{"compound": "orthorhombic Ta3TiSi8", "space_group": "C222, orthorhombic", "system": "uniaxial strain ∥ [010]: +2.4%, transverse dimensions constant", "method": "WC", "electronic density of states near the Fermi level (within about 0.4 eV) [states/eV per atom]": 0.321, "total energy per atom referenced to zero strain [meV per atom]": 9.278, "uniaxial stress (tension positive) [GPa]": 8.469}
{"compound": "tetragonal KBiZr2Se6", "space_group": "P4/mmm, tetragonal", "method": "DFT (PBEsol)", "remark": "doubtful", "electronic density of states near the Fermi level (within about 0.2 eV) [states/eV per atom]": 0.181}
{"compound": "MgSnSe2", "space_group": "P4/mmm", "method": "DFT (PBE)", "lattice constant a [Å]": 4.123, "cell length c [Å]": 5.825, "ρ_calc [g/cm^3]": 5.048, "average nearest-neighbor distance [Å]": 2.913}
{"compound": "CdSnO3", "space_group": "Pnma", "observed": "band gap 3.0 eV (powder)", "method": "HSE06@PBE", "calculated minimum direct energy gap [eV]": 2.486}